DFT results

[DFT-PBEsol] rock-salt CdTe (space group Fm-3m): bulk modulus = 56 GPa; vs measured: bulk modulus = 68.7 GPa (6-coordinate, high-pressure phase)
[PBE+U] Li2Co3NbO8 (space group P63mc): magnetic moment = 0.00 μB per atom
[DFT (LDA)] CuSn3 (space group C2/m), at 6 GPa: density of states within about 0.2 eV of the Fermi level = 0.422 states/eV per atom
[DFT-PBE] B2AlSb3 (space group P3m1): density of states within about 0.4 eV of the Fermi level = 0.090 states/eV per atom
[DFT-PBE] Zr2SnPtSe8, sheet, -1.6% uniaxial strain along the shortest lattice vector: electron affinity = 5.00 eV
[DFT-PBE] BaAg2SnS4 (space group I222), +2.25% [100]/[010] shear strain: hole mass (harmonic mean over directions) = 0.458 m_e, energy relative to the unstrained cell = 0.610 meV/atom, shear stress = 0.329 GPa
[GFN1-xTB (tight binding)] GeSi2N4 (space group Pm), at 3 GPa: electron effective mass = 0.90 electron masses
[DFT-r2SCAN] WC-type MoP, biaxially strained by +2% in the (10-10) plane: density of states within about 0.2 eV of the Fermi level = 0.376 states/eV per atom, mean Fermi velocity = 6.322 10⁵ m/s, energy relative to the unstrained cell = 16.30 meV/atom, mean in-plane stress, positive in tension = 9.035 GPa
[PET-MAD-S 1.6 (machine-learned potential)] Ir2Au2Ga3Sn3 (space group Pm): lowest optical phonon at the zone centre (negative if imaginary) = 40.69 cm⁻¹
[GLLB-SC] cubic BaTiO3, uniaxially strained by +0.5% along [110] (remark: doubtful): hole mass (harmonic mean over directions) = 1.567 m_e
[PBE+D3(BJ)] Ga2TeSe (space group P-3m1), biaxially strained by +1% in the (0001) plane: calculated band gap = 0.24 eV; vs measured: GaTe0.5Se0.5 (alloy, monoclinic, C2/m): band gap = 1.8 eV (nanostructure, photoluminescence)
[DFT-PBE] Li4SnSiP4 (space group Amm2): volume = 18.7 Å³ per atom
[PBE0] TiO2 (space group P3221), biaxially strained by +0.8% in the (0001) plane: calculated smallest direct gap = 5.883 eV; vs measured: unstrained TiO2 (anatase, I41/amd): smallest direct gap = 3.5 eV
[DFT-PBEsol] ZrTiNb4Si12 (space group P2): volume = 14.6 Å³ per atom
[PET-OMat-S (machine-learned potential)] ScTi2V (space group Pmm2): formation energy = 0.17 eV per atom
[DFT-r2SCAN] Cd2Zn3SeTe4 (space group R3m): lattice constant a = 4.383 Å, lattice constant c = 53.93 Å, density = 5.608 g/cm³, mean distance to the nearest neighbour = 2.651 Å, shortest distance from Cd to its first shell of neighbours = 2.645 Å, longest distance from Cd to its first shell of neighbours = 2.837 Å
[DFT-PBEsol] Pb3Ti2SnO9 (space group Pm), biaxially strained by +0.75% in the (001) plane: volume = 13.0 Å³ per atom
[GW (G0W0@PBE)] w-BN (space group P63mc), uniaxially strained by +3% along [0001]: calculated band gap = 6.66 eV; vs measured: unstrained BN (adamantine): band gap = 6.5 eV (300 K)
[rev-vdW-DF2] Mo2SeTe3 (space group P-6m2), +1% equibiaxial strain in (0001), other strain components zero: mean distance to the nearest neighbour = 2.679 Å, shortest distance from Mo to its first shell of neighbours = 2.579 Å, longest distance from Mo to its first shell of neighbours = 2.735 Å
[DFT-HSE06] rock-salt HgTe (space group Fm-3m), initial symmetry R-3m: calculated band gap = 0.00 eV; vs measured: HgTe (phase not stated): band gap = 0.0 eV (zero-gap material)
[DFT-PBE] Au4Zn (space group R-3m), biaxially strained by +2.4% in the (0001) plane (remark: doubtful): density of states within about 0.2 eV of the Fermi level = 0.332 states/eV per atom, energy relative to the unstrained cell = 7.027 meV/atom
[rigid-ion Morse (force field)] Sr3MgO4 (space group P4/mmm): bulk modulus = 83 GPa
[DFT-PBEsol] TaWRu3Co3 (space group P4mm), +0.75% biaxial strain in the (001) plane: density of states within about 0.2 eV of the Fermi level = 0.903 states/eV per atom, energy relative to the unstrained cell = 1.713 meV/atom, mean in-plane stress, positive in tension = 2.922 GPa
[DFT-PBEsol] ZnTe (space group F-43m) (remark: doubtful): mean electronic relative permittivity = 9.054; vs measured: electronic permittivity = 7.4
[r2SCAN+D3(BJ)] wurtzite CuI (space group P63mc): calculated band gap = 1.80 eV; vs measured: CuI (sphalerite, F-43m): band gap = 2.95 eV (298 K, direct)
[vdW-DF2] Zn3As2O8 (space group C2/c), constrained to the Zn3P2O8 lattice: electron effective mass = 0.34 electron masses
[DFT-PBEsol] HfW (space group Pm-3m), +2.4% equibiaxial strain in (110), other strain components zero: mean distance to the nearest neighbour = 2.876 Å, shortest distance from Hf to its first shell of neighbours = 2.876 Å, longest distance from Hf to its first shell of neighbours = 2.921 Å
[DFT-r2SCAN] KCrSe2 (space group R-3m): largest spin moment on one atom = 3.212 μB
[DFT-PBEsol] ScGaAlN3 (space group P3m1): hole mass (harmonic mean over directions) = 0.685 m_e
[PET-OMat-S (machine-learned potential)] YSc2AlN4 (space group I-4m2), biaxially strained by -1.5% in the (001) plane: volume = 11.6 Å³ per atom
[GW (G0W0@PBE)] W2S3Se (space group P3m1): calculated band gap = 1.17 eV
[PET-MAD-S 1.6 (machine-learned potential)] Ga4SbP4As (space group R3m): elastic constant C11 = 107.7 GPa, elastic constant C12 = 57.78 GPa, elastic constant C13 = 30.11 GPa, elastic constant C33 = 121.1 GPa, elastic constant C44 = -111.3 GPa